Calculated properties

1. cubic perovskite KZnF3 (Pm-3m, #221), [001] axis strained uniaxially by -1.6%: PBE cell volume per atom 14.0 Å^3/atom; vs observed: unstrained KZnF3 (Pm-3m): volume = 13.29 Å³/atom (diffraction)
2. La3Fe2Ga7 (Cmmm, #65): PBE cell volume per atom 21.2 Å^3/atom
3. WSSe (P-6m2, #187), biaxially strained by +0.8% in the (0001) plane: r2SCAN+D3(BJ) cell volume per atom 19.4 Å^3/atom
4. cubic CsCdBr3: SevenNet-0 (machine-learned potential) cell volume per atom 35.4 Å^3/atom; vs observed: volume = 30.28 Å³/atom (diffraction)
5. ordered TaWGe0.5Si3.5 (Imm2, #44): PET-OMat-S (machine-learned potential) cell volume per atom 14.4 Å^3/atom
6. IrCoSi2 (P2_1, #4), [001] axis strained uniaxially by +2.4%: PBE cell volume per atom 12.4 Å^3/atom
7. Cu2ZnSnO4 (P-3m1), -1.6% biaxial strain in the (0001) plane: rigid-ion Morse (force field) cell volume per atom 12.8 Å^3/atom
8. NbMoS4 (P-6m2, #187), [1-100] axis strained uniaxially by +0.5%: LDA cell volume per atom 17.7 Å^3/atom
9. HfCrFe2 (P4/mmm, #123), [001] axis strained uniaxially by -3.6%: PBE cell volume per atom 13.2 Å^3/atom
10. ordered Si0.25Ge0.75S2 (C2, #5): SevenNet-l3i5 (machine-learned potential) cell volume per atom 24.4 Å^3/atom
11. InAlN2 (P3m1): SevenNet-0 (machine-learned potential) cell volume per atom 13.3 Å^3/atom
12. Zr4Co7Ge6 (Im-3m): r2SCAN cell volume per atom 14.1 Å^3/atom
13. Hf2CoNi3Si4 (C222, #21), [100] axis strained uniaxially by -1%: MACE-MPA-0 (machine-learned potential) cell volume per atom 13.5 Å^3/atom
14. ordered Sc0.6In0.4N (R-3m, #166): PET-OMat-S+D3(BJ) (machine-learned potential) cell volume per atom 11.8 Å^3/atom
15. ordered Si0.5Ge0.5 (Pmna, #53), biaxially strained by -2% in the (001) plane: PET-MAD-S 1.6 (machine-learned potential) cell volume per atom 20.9 Å^3/atom
16. Ga5AlAs6 (P-4m2, #115), under 6 GPa pressure: r2SCAN cell volume per atom 21.2 Å^3/atom
17. ordered ZnS0.5Se0.5 (P-4m2, #115): r2SCAN cell volume per atom 21.1 Å^3/atom
18. TiNbGe2Si2 (F222), -1% uniaxial strain along [010]: PBEsol cell volume per atom 14.8 Å^3/atom
19. GeTe2 (P4_2/mnm, #136): WC cell volume per atom 29.7 Å^3/atom
20. ordered Sn0.125Ge0.75Si0.125 (Cm, #8), biaxially strained by -3% in the (001) plane: GFN1-xTB (tight binding) cell volume per atom 24.2 Å^3/atom
21. NbMoSe4 (Pmma), at 2 GPa: rVV10 cell volume per atom 21.2 Å^3/atom
22. CoPd3AgCd3 (P4mm, #99): PBE cell volume per atom 17.1 Å^3/atom
23. PbCdSSe (R3m), -1.5% biaxial strain in the (0001) plane: rev-vdW-DF2 cell volume per atom 24.2 Å^3/atom
24. CuPt-ordered InGaP2 (R3m), at 3 GPa: PBEsol cell volume per atom 21.9 Å^3/atom